{"formula": "K₃SbTe₃", "sg": "P2₁3, cubic", "xc": "r²SCAN+rVV10", "static relative permittivity": 8}
{"formula": "RbKPdC2", "sg": "P3m1", "xc": "r²SCAN", "calculated energy band gap [eV]": 1.7}
{"formula": "Ce₄MgCo₆Ge₆ (cerium magnesium cobalt germanide)", "sg": "Im3̄m, cubic", "xc": "r²SCAN", "formation energy from the elements [eV atom⁻¹]": -0.5}
{"formula": "KBa₂NbS₄F₂", "sg": "P1̄, triclinic", "xc": "r²SCAN+rVV10", "compression modulus [GPa]": 26}
{"formula": "Ba₂BiGaO₆ (barium bismuth gallium oxide)", "sg": "Fm3̄m, cubic", "xc": "r²SCAN", "crystal density [g cm⁻³]": 7.75, "energy above the convex hull of competing phases [meV/atom]": 5, "cohesive energy (E_coh) [eV atom⁻¹]": 4.79}
{"formula": "CaTaN₂ (calcium tantalum nitride)", "sg": "P6₃/mmc, hexagonal", "expt.": "CaTaN2 (R-3m): formation enthalpy -643.7 kJ/mol (powder, high-temperature oxide melt drop solution calorimetry)", "xc": "r²SCAN", "formation energy from the elements [eV atom⁻¹]": -1.4}
{"formula": "NaLuO₂ (sodium lutetium oxide)", "sg": "R3̄m, rhombohedral", "xc": "HSE", "calculated energy band gap [eV]": 5.6}
{"formula": "NiTe", "sg": "R3m", "xc": "GGA-PBEsol", "ρ(300 K) [μΩ·cm]": 24}
{"formula": "Ag₂PtBr₆ (silver platinum bromide)", "sg": "P3̄1m, trigonal", "xc": "r²SCAN+rVV10", "largest principal effective mass of holes [m_0]": 1.04, "vertical energy spacing from the valence band edge to the next band below [eV]": 0.32, "smallest splitting between the lowest and next conduction bands near the conduction band minimum [eV]": 0.00, "minimum energy spacing between the highest and second-highest valence bands near the band edge [eV]": 0.22, "heaviest directional mass among electrons and holes [m_0]": 1.41, "heavier of the conduction- and valence-band DOS masses [m_0]": 3.38}
{"formula": "ThIrSi (thorium iridium silicide)", "sg": "P6₃/mmc, hexagonal", "xc": "GGA-PBEsol", "electron-phonon-coupling-weighted log-average phonon energy [meV]": 8.6, "London magnetic penetration depth of the defect-free crystal [nm]": 71, "clean-limit coherence length [nm]": 21, "superconducting gap variation over the Fermi surface [%]": 50, "λ⟨ω²⟩ [meV²]": 211}
{"formula": "L12 PaIr₃", "xc": "GGA-PBEsol", "formation energy from the elements [eV atom⁻¹]": -0.8}
{"formula": "Mn₂ZnH (manganese zinc hydride)", "sg": "I4̄m2, tetragonal", "xc": "r²SCAN", "degree of spin polarization of the current [%]": 46, "lowest intraband plasma frequency over all polarization directions [eV]": 3.66, "largest principal value of the plasma frequency tensor [eV]": 5.66, "ρλ [10⁻¹⁶ Ω m²]": 12.7, "ρ × λ (best axis) [10⁻¹⁶ Ω m²]": 10.4, "worst-axis ρλ product [10⁻¹⁶ Ω m²]": 22.7}
{"formula": "BiGaO₃ (bismuth gallium oxide)", "sg": "Cmcm, orthorhombic", "xc": "HSE", "formation energy from the elements [eV atom⁻¹]": -1.2}
{"formula": "Li-Zn-Ga compound Li₂ZnGa", "sg": "F4̄3m, cubic", "xc": "GGA-PBEsol", "electron-phonon-coupling-weighted log-average phonon energy [meV]": 18.8, "London magnetic penetration depth of the defect-free crystal [nm]": 31, "clean-limit coherence length [nm]": 11127, "λ⟨ω²⟩ [meV²]": 233, "thermodynamic critical field Hc at 0 K [mT]": 1}
{"formula": "germanium telluride", "sg": "P6₃mc, hexagonal", "expt.": "GeTe (distorted rock salt, R3m): band gap 0.6 eV", "xc": "DD-RSH-CAM with spin-orbit coupling", "calculated energy band gap [eV]": 1.2}
{"formula": "Ba₂SeCl₂", "sg": "I4/mmm, tetragonal", "xc": "r²SCAN+rVV10", "static relative permittivity": 19}
{"formula": "silver gallium selenide", "sg": "P4̄m2, tetragonal", "xc": "r²SCAN+rVV10", "magnetic moment per atom [μB per atom]": 0.0}
{"formula": "Ti-Be-Al compound Ti₂Be₂Al", "sg": "Fdd2, orthorhombic", "xc": "r²SCAN", "magnetic moment per atom [μB per atom]": 0.3}
{"formula": "KIO3", "sg": "Pna21", "xc": "r²SCAN+rVV10", "pressure coefficient of the mean refractive index [10⁻³ per GPa]": 42.84, "highest photoelastic stress coefficient [per TPa]": 42.75, "maximum acousto-optical figure of merit n⁶p²/(ρv³) for longitudinal sound waves [10⁻¹⁵ s³/kg]": 100.7, "Brillouin figure (n⁷p²/ρv)_max [10⁻⁹ m² s/kg]": 1964.5}
{"formula": "Sr4Bi2O", "sg": "I4mm", "xc": "r²SCAN+rVV10", "atomic volume [Å³/atom]": 31}
{"formula": "Pb2SeBr2", "sg": "Pnma", "xc": "r²SCAN, of the electrons alone, at long wavelengths", "n_max − n_min": 0.224, "index of refraction": 2.776}
{"formula": "BaHf(PO₄)₂", "sg": "C2/m, monoclinic", "xc": "HSE", "calculated energy band gap [eV]": 6.8}
{"formula": "Sc-Ag-Hg compound ScAgHg₂", "sg": "Fm3̄m, cubic", "xc": "PBEsol with the coupling to phonons", "Sommerfeld constant γ [mJ/(mol K²)]": 6.56}
{"formula": "As₃Se₄I", "sg": "R3m, rhombohedral", "case": "gap: HSE06, wavelength: 589, thickness: 100", "xc": "PBE+D3 with independent particles and HSE06's gap", "high-frequency dielectric constant ε∞ in the independent-particle approximation": 26.79}